DFT results

Compound, Symmetry, expt., Functional, Remark, Result
LaYZnGaGeAsO2, R3m, -, DFT (r2SCAN), -, calculated least direct gap 0.58 eV
TaO(AsO4), Pnma, -, hybrid DFT (HSE06), -, calculated least direct gap 4.78 eV; calculated band gap with spin-orbit coupling 4.72 eV; density 5.06 g/cm³; energy above competing phases -78 meV/atom
NaSrAlTiO₅, C2, -, hybrid DFT (HSE06), -, calculated least direct gap 4.18 eV
V₂O₅ (vanadium pentoxide), P4, "V2O5 (Pmmn): smallest direct gap 2.3 eV (powder, diffuse reflectance)", hybrid DFT (HSE06), -, calculated least direct gap 2.66 eV
AgNiCoO₄, P2/m, -, hybrid DFT (HSE06), -, calculated least direct gap 2.08 eV
LaOSe, Cmce, -, hybrid DFT (HSE06), -, calculated least direct gap 2.28 eV
ScAlO₃ (scandium aluminate), C2/m, -, hybrid DFT (HSE06), -, calculated least direct gap 6.37 eV
ZnMo₃Te₂Se₂, P1̄, -, r²SCANh, -, calculated least direct gap 1.51 eV; density 7.17 g/cm³
SnSi, F-43m, -, hybrid DFT (HSE06), -, calculated least direct gap 1.32 eV; density 4.49 g/cm³
BiGeC2NH8S4, P21, -, hybrid DFT (HSE06), -, calculated least direct gap 3.01 eV; calculated band gap with spin-orbit coupling 2.40 eV
BaSrHgSn, P4/nmm, -, hybrid DFT (HSE06), -, calculated least direct gap 0.64 eV
La₂O₂Te (lanthanum oxytelluride), P3̄m1, -, hybrid DFT (HSE06), -, calculated least direct gap 2.14 eV; calculated band gap with spin-orbit coupling 1.73 eV; density 6.48 g/cm³; energy above competing phases 108 meV/atom
(O₂)SbF₆, C2/m, -, hybrid DFT (HSE06), -, calculated least direct gap 2.78 eV
SnSe, P41212, SnSe (Pnma): smallest direct gap 1.3 eV (bulk), hybrid DFT (HSE06), -, calculated least direct gap 1.12 eV
HfO2, Pnma, "HfO2 (monoclinic, P21/c): smallest direct gap 5.61 eV (powder, 300 K, diffuse reflectance)", hybrid DFT (HSE06), -, calculated least direct gap 6.47 eV
Zr₄O₅N₂, P1, -, hybrid DFT (HSE06), -, calculated least direct gap 3.54 eV
BaCa₂SbN, P6₃/mmc, -, DFT (r2SCAN), -, calculated least direct gap 1.08 eV
RbCu₃O₂, C2/m, -, hybrid DFT (HSE06), -, calculated least direct gap 2.43 eV; density 4.14 g/cm³; energy above competing phases 8 meV/atom
Cs₄TeCl₂, Cmmm, -, r²SCAN+rVV10, -, calculated least direct gap 1.88 eV
SrCu₂SiTe₄, I4̄2m, -, hybrid DFT (HSE06), -, calculated least direct gap 1.13 eV; density 5.30 g/cm³; energy above competing phases 65 meV/atom
Rb₂Sn₄TeBr₈, I4/m, -, HSEsol, -, calculated least direct gap 2.73 eV; calculated band gap with spin-orbit coupling 2.60 eV; density 4.31 g/cm³; energy above competing phases 54 meV/atom
SiO₂ (silica), Cc, "SiO2 (P42/mnm): optical gap 8.75 eV (single crystal, 290 K, optical absorption threshold)", hybrid DFT (HSE06), -, calculated least direct gap 7.50 eV
NaCa₃Gd₄Ti₃Ta₄NbO₂₈, P1, -, hybrid DFT (HSE06), -, calculated least direct gap 4.38 eV
PtGe₃O₈, Cmmm, -, hybrid DFT (HSE06), -, calculated least direct gap 3.29 eV; calculated band gap with spin-orbit coupling 3.28 eV; density 7.77 g/cm³; energy above competing phases -2 meV/atom
2H-LiNbSe₂, -, -, hybrid DFT (HSE06), -, calculated least direct gap 1.66 eV; calculated band gap with spin-orbit coupling 1.00 eV
GeAsP, Pbam, -, hybrid DFT (HSE06), -, calculated least direct gap 1.98 eV; density 4.08 g/cm³
BeGa₂O₄, R3̄, -, hybrid DFT (HSE06), -, calculated least direct gap 5.00 eV
BeGaBO₄, R3̄, -, hybrid DFT (HSE06), -, calculated least direct gap 6.31 eV
ZnAlSbTe, R3m, -, hybrid DFT (HSE06), -, calculated least direct gap 2.05 eV
NiO₂ (nickel dioxide), C2/m, -, DFT (r2SCAN), -, calculated least direct gap 0.57 eV
CaDyTiTaO₄N₂, Pc, -, hybrid DFT (HSE06), 4f levels left out, calculated least direct gap 2.82 eV
LiGa2PS2, Cmc21, -, r²SCANh, -, calculated least direct gap 2.84 eV; calculated band gap with spin-orbit coupling 2.84 eV; density 3.33 g/cm³; energy above competing phases 13 meV/atom